First-principles data

1. monoclinic Pa2O3Cl4 in C2/m: r2SCAN+rVV10 inter-chain binding energy per unit length 190 meV/Å
2. TeO3 in Fddd: PBE cell volume per atom 14.9 Å^3/atom [experiment: TeO3 (R-3c): volume = 11.27 Å³/atom (diffraction)]
3. Ruddlesden–Popper Cs2SnI2Cl2 in I4/mmm: HSEsol ΔH_f -1.47 eV per atom
4. rhombohedral cesium calcium scandium bromide (Cs2CaScBr6) in R3m: HSE06 theoretical lowest direct bandgap 1.62 eV
5. CoO2 in Pa-3: r2SCAN+U maximum atomic magnetic moment μ_max 0.44 Bohr magnetons, net magnetization 0.49 T, energy of the lowest non-ferromagnetic order relative to the ferromagnetic state 5 meV per magnetic atom
6. tetragonal beryllium arsenide (Be3As2) in I-42d: BEEF-vdW cell volume per atom 14.9 Å^3/atom
7. hexagonal magnesium iridium boride (MgIr3B2) in P6/mmm: r2SCAN magnetization M 0.00 Bohr magnetons per atom
8. trigonal cesium zirconium fluoride (Cs2ZrF6) in P-3m1: r2SCANh theoretical electronic band gap 8.86 eV
9. Cd3SbI3 in Amm2: r2SCAN+rVV10 magnetization M 0.00 Bohr magnetons per atom
10. TcN4Cl2 in I4/mmm: r2SCAN+rVV10 magnetization M 0.00 Bohr magnetons per atom
11. hexagonal lithium tungsten nitride (LiWN2) in P63/mmc, no spin: r2SCAN cell volume per atom 9.6 Å^3/atom
12. monoclinic cesium rubidium yttrium fluoride (Cs2RbYF6) in C2/c: HSE06 theoretical electronic band gap 8.16 eV
13. orthorhombic ordered Na2.5Li0.5Sb in Pmmn: DD-RSH-CAM with spin-orbit coupling theoretical DD-RSH-CAM direct–fundamental gap difference E_g,dir − E_g 0.00 eV
14. B7Se3 in C2/m: HSE06 theoretical electronic band gap 2.02 eV
15. bismuthinite (Bi2S3): a fit to the RPA's screening (on r2SCAN's bands) range-separation parameter 1.22 Å⁻¹
16. hexagonal CaBeSiO4 in P63: r2SCAN density 3.03 g cm⁻³, E_compound − E_competing phases 22 meV atom⁻¹, cohesive energy (E_coh) 6.31 eV per atom
17. HfCuSiAs in P4/nmm: r2SCAN magnetization M 0.00 Bohr magnetons per atom
18. Pb2OsI6 in P21/c: HSE06 theoretical electronic band gap 1.69 eV
19. Si3As4S12 in P23: r2SCAN magnetization M 0.00 Bohr magnetons per atom
20. KB3H3 in Fm-3m: PBE magnetization M 0.00 Bohr magnetons per atom
21. BaCu2Se2 in Pnma: r2SCAN+rVV10 cell volume per atom 21.3 Å^3/atom [experiment: volume = 21.78 Å³/atom (diffraction)]
22. trigonal radium titanium rhenium oxide (Ra2TiReO6) in P-3m1: r2SCAN+U ΔH_f -2.80 eV per atom
23. triclinic silver lead fluoride (AgPbF6) in P-1: HSE06 maximum atomic magnetic moment μ_max 0.65 Bohr magnetons, net magnetization 0.00 T, energy of the lowest non-ferromagnetic order relative to the ferromagnetic state -3 meV per magnetic atom
24. monoclinic AgNO3 in P21/m: r2SCAN average sound velocity v_m 1.09 km s⁻¹, maximum sound velocity over all directions 3.86 km s⁻¹, min. single-crystal sound speed (all directions) 0.31 km s⁻¹, polycrystalline specific acoustic impedance ρv_L 12.4 MRayl, Cahill–Watson–Pohl κ_L,min at room temperature 0.50 W/m-K
25. hexagonal lutetium copper sulfide (LuCuS2) in P63mc: r2SCAN ΔH_f -1.55 eV per atom
26. KSbS2 in C2/c: HSE06 ΔH_f -0.80 eV per atom
27. karrooite (MgTi2O5) in Cmcm: r2SCAN ΔH_f -3.27 eV per atom [experiment: formation enthalpy = -3.251 eV/atom (298 K, NIST-JANAF thermochemical tables)]
28. trigonal cobalt fluoride (CoF4) in P3: r2SCAN+U ΔH_f -1.66 eV per atom
29. orthorhombic calcium osmium phosphide (CaOs3P3) in Fmmm: r2SCAN+rVV10 magnetization M 0.00 Bohr magnetons per atom
30. MnSnO4 in I41md: r2SCAN+U maximum atomic magnetic moment μ_max 2.60 Bohr magnetons, net magnetization 0.00 T, energy of the lowest non-ferromagnetic order relative to the ferromagnetic state -4 meV per magnetic atom
31. LiRh2Al in Fm-3m: r2SCAN ΔH_f -0.69 eV per atom
32. orthorhombic K-Li-Cd-Bi compound KLiCd2Bi2 in Amm2: r2SCAN density 6.16 g cm⁻³, E_compound − E_competing phases 53 meV atom⁻¹, cohesive energy (E_coh) 1.86 eV per atom, density of states at the Fermi energy 0.038 per eV per atom